Computed values

a LaTiTaO6(11-20) slab (P312) (7.9 Å film) was studied in GGA-PBE, where its surface energy equals 1.08 J/m2.
ilmenite-type NiTiO3 was studied in GGA-PBEsol, where its largest spin moment on one atom equals 1.486 μB. As measured, NiTiO3 (R-3) has an ordered moment of 2.3 μB (for Ni, neutron diffraction).
Within PBE+D3(BJ), aluminum on the tantalum site in 1T-TaSe2 (under -3% of biaxial strain in the (0001) plane, 25% Al) is found to have a density of states within about 0.4 eV of the Fermi level of 0.301 states/eV per atom.
Within DFT-LDA, a freestanding sheet of CdCl2 (R-3m) (3 layers) is found to have a cleavage energy of 0.11 J/m2.
a HfTi2(11-20) slab (P-6m2) (7.0 Å film) was studied in GGA-PBEsol, where its work function equals 4.37 eV.
SiO2 (P6_322) was studied in rigid-ion Morse (force field) (remark: doubtful), where its volume equals 17.0 Å³/atom. When SiO2 (P3221) is measured, the volume is 12.56 Å³/atom (diffraction).
SbBN2 (P3m1) was studied in rev-vdW-DF2 (remark: doubtful), where its lattice constant c equals 15.06 Å.
Within GGA-PBE, iron on the molybdenum site in TaMo (Cmmm) (25% Fe) is found to have a density of states within about 0.4 eV of the Fermi level of 0.793 states/eV per atom, a spin polarisation near the Fermi level of 12.39 % and a net spin moment of the cell of 1.002 μB.
Within HSEsol, a sheet of Cr4O4Br3Cl (remark: doubtful: it includes the strain energy of another functional's geometry) is found to have an energy of mixing from CrOBr and CrOCl as such sheets of -0.329 meV/atom.
A freestanding sheet of InSe (R3m) (3 layers) was studied in optB86b-vdW, where its calculated smallest direct gap equals 0.821 eV. Experiment gives bulk InSe (rhombohedral, R3m) a smallest direct gap of 1.35 eV.
a MnCu(11-20) slab (R-3m) (5.1 Å film) was studied in GGA-PBE (remark: not the ground state), where its magnetic moment equals 1.87 μB/atom.
a MgZnO2(11-20) slab (R-3m) (9.0 Å film) was studied in GGA-PBEsol, where its electron affinity equals 3.70 eV.
Chlorine on the oxygen site in rutile GeO2 (1 in 16) was studied in r²SCAN, where its lattice constant a equals 4.550 Å, its lattice constant c equals 2.940 Å, its mean distance from the doped site to its 3 nearest neighbours equals 2.278 Å and its change in volume per atom equals 8.867 %.
Within r²SCAN+rVV10, a freestanding sheet of alpha-MoO3 (1 layer) is found to have an electron affinity of 6.90 eV. When MoO3 (Pnma) is measured, the electron affinity is 6.4 eV.
Within GGA-PBE, a (10-10) slab of Pd (about 14 Å thick, with Ru for the outermost Pd) is found to have a magnetic moment of 0.55 μB/atom.
Within GGA-PBEsol, Cu5Zn (P-3m1) is found to have a calculated band gap of 0.00 eV.
a Te-I(0001) slab (10.0 Å film) was studied in MACE-MPA-0+D3(BJ) (machine-learned potential) (remark: doubtful), where its surface energy equals 0.53 J/m2.
a TiTaCN(11-20) slab (R3m) (6.1 Å film) was studied in GGA-PBE, where its work function equals 3.49 eV.
HfVS4 (P2/c) was studied in PBE+D3(BJ), where its mean spacing of the layers equals 5.622 Å.
a half-Heusler YPtBi(110) slab (4.8 Å film) was studied in MACE-MPA-0+D3(BJ) (machine-learned potential), where its surface energy equals 1.27 J/m2.
HfTiN2 (Pmmn) was studied in MACE-MPA-0 (machine-learned potential), where its volume equals 10.7 Å³/atom.
an AgCu2AuSn2(100) slab (I4mm) (6.3 Å film) was studied in PBE+D3, where its work function equals 4.42 eV.
a ZrTa5C6(100) slab (C2/m) (9.6 Å film) was studied in r²SCAN, where its density of states within about 0.2 eV of the Fermi level equals 0.295 states/eV per atom.
Within PBE+D3(BJ), a freestanding sheet of Ga4N3Cl3 (Cm) (2 layers) (remark: doubtful) is found to have an ionization potential of 6.68 eV.
a L12 Zr3Al(111) slab (5.1 Å film) was studied in GGA-PBE, where its mean distance to the nearest neighbour equals 2.929 Å, its distance between the film's outermost nuclei equals 2.431 Å and its shortest distance between two atoms equals 2.929 Å.
Within GGA-PBEsol, lead on the aluminum site in AlBSb2 (R3m) (1 in 7) is found to have a density of states within about 0.4 eV of the Fermi level of 0.195 states/eV per atom.
Within GGA-PBEsol, Na3LiH4 (Pm-3m) is found to have a density of 1.332 g/cm³, a mean distance to the nearest neighbour of 2.318 Å, a lattice constant a of 4.637 Å, a mean distance from Li to its 6 nearest neighbours of 2.318 Å and a mean distance from Na to its 6 nearest neighbours of 2.318 Å.
Within DFT-LDA, a (010) slab of PtNiSi2 (about 11 Å thick (on the ordered crystal's own axes)) is found to have a work function of 5.08 eV.
Carbon on the nitrogen site (3-fold site) in InAl2N3 (Cmc2_1) (16.7% C) was studied in RPBE, where its calculated widest gap near the Fermi level equals 1.665 eV and its calculated gap between filled and empty levels equals 0.000 eV.
Within GGA-PBE, Ba2SrSnHf4O12 (I4/mmm) (remark: doubtful) is found to have a hole mass (harmonic mean over directions) of 1.361 m_e.
a LiRhAl2(110) slab (Fm-3m) (6.4 Å film) was studied in r²SCAN, where its density of states within about 0.2 eV of the Fermi level equals 0.442 states/eV per atom.
Within SevenNet-0 (machine-learned potential), the (100) surface of cementite (Fe3C) (Pnma) (10.0 Å film) is found to have a surface energy of 2.89 J/m2.